First-principles data

1. cubic BaTiO3 (Pm-3m), +1% axial strain along [110] at fixed cross-section: DFT (r2SCAN) (remark: without LO-TO splitting) ω_max(Γ) 470 cm⁻¹ [experimental value: unstrained BaTiO3 (tetragonal perovskite, P4mm): highest zone-centre phonon = 520 cm⁻¹ (powder, 300 K, Raman spectroscopy)]
2. lithium aluminum tin oxide LiAlSn2O6 (R3): rigid-ion Morse (force field) (remark: without LO-TO splitting) ω_max(Γ) 811 cm⁻¹
3. bismoclite (BiOCl), +4.5% uniaxial deformation along [110]: MACE-MPA-0+D3(BJ) (machine-learned potential) (remark: without LO-TO splitting) ω_max(Γ) 449 cm⁻¹
4. lithium vanadium niobium oxide Li2VNbO6 (R-3): PET-OMAD-S (machine-learned potential) (remark: without LO-TO splitting) ω_max(Γ) 855 cm⁻¹
5. Sc3C2Cl (P-3m1): DFT (r2SCAN) (remark: without LO-TO splitting) ω_max(Γ) 628 cm⁻¹
6. titanium oxide TiO2 (P4_2/nmc), lattice parameters set to HfO2 values: BLYP (remark: without LO-TO splitting) ω_max(Γ) 543 cm⁻¹ [experimental value: unstrained TiO2 (rutile, P42/mnm): highest zone-centre phonon = 826 cm⁻¹ (single crystal, B2g mode)]
7. rock-salt CdO: PET-OMat-S (machine-learned potential) (remark: without LO-TO splitting) ω_max(Γ) 232 cm⁻¹ [experimental value: highest zone-centre phonon = 262 cm⁻¹ (rocksalt, infrared measurements)]
8. ZrGeN2 (P4/mmm): DFT-PBEsol (remark: without LO-TO splitting) ω_max(Γ) 457 cm⁻¹
9. GeSi5C6 (P3m1), (0001) biaxial strain, ε = -3%: SevenNet-l3i5 (machine-learned potential) (remark: without LO-TO splitting) ω_max(Γ) 897 cm⁻¹
10. L12 TiZn3 (Pm-3m): DFT-PBEsol (remark: without LO-TO splitting) ω_max(Γ) 264 cm⁻¹
11. HfPtS4 (P2/m), +2% uniaxial strain along [100]: MACE-MPA-0+D3(BJ) (machine-learned potential) (remark: without LO-TO splitting) ω_max(Γ) 338 cm⁻¹
12. WSiC2 (P3m1): DFT-PBEsol (remark: without LO-TO splitting) ω_max(Γ) 780 cm⁻¹
13. MnCoNi6 (P4/mmm): MEAM (force field) (remark: without LO-TO splitting) ω_max(Γ) 317 cm⁻¹
14. Al2B3N4P (Imm2), applied [001]–[100] shear of +2.25%: DFT-PBE (remark: without LO-TO splitting) ω_max(Γ) 997 cm⁻¹
15. ordered Hf0.5Ti0.5O2 (P2_1/c), +1% uniaxial deformation along [100]: PET-MAD-S 1.6 (machine-learned potential) (remark: without LO-TO splitting) ω_max(Γ) 793 cm⁻¹
16. ordered ZrNCl0.5Br0.5 (Pmm2), lattice parameters set to Ti2N2ClBr values: PBE+D3(BJ) (remark: without LO-TO splitting) ω_max(Γ) 775 cm⁻¹
17. SnSi2Ge3 (Imm2), (001) plane strained biaxially by +2.4%, remaining dimensions unchanged: DFT-PBEsol (remark: without LO-TO splitting) ω_max(Γ) 374 cm⁻¹
18. Fe4CoPdNi2 intermetallic (Amm2): EAM (force field) (remark: without LO-TO splitting) ω_max(Γ) 269 cm⁻¹
19. ordered W0.5Mo0.5O3 (P4/mmm), at 3 gigapascals: PET-OMat-S (machine-learned potential) (remark: without LO-TO splitting) ω_max(Γ) 965 cm⁻¹
20. SiZr2TiO8 (I-4): SevenNet-0 (machine-learned potential) (remark: without LO-TO splitting) ω_max(Γ) 807 cm⁻¹
21. ordered Hf0.8Zr0.2N (I4/mmm): PET-MAD-S 1.6 (machine-learned potential) (remark: without LO-TO splitting) ω_max(Γ) 510 cm⁻¹
22. Zn3SSeTe (P3m1): SevenNet-0 (machine-learned potential) (remark: without LO-TO splitting) ω_max(Γ) 198 cm⁻¹
23. ordered In0.5Al0.25Ga0.25Sb (P3m1): PET-OMAD-S (machine-learned potential) (remark: without LO-TO splitting) ω_max(Γ) 301 cm⁻¹
24. Cr3Si-type Nb3Si, at 8 gigapascals: DFT-PBEsol (remark: without LO-TO splitting) ω_max(Γ) 296 cm⁻¹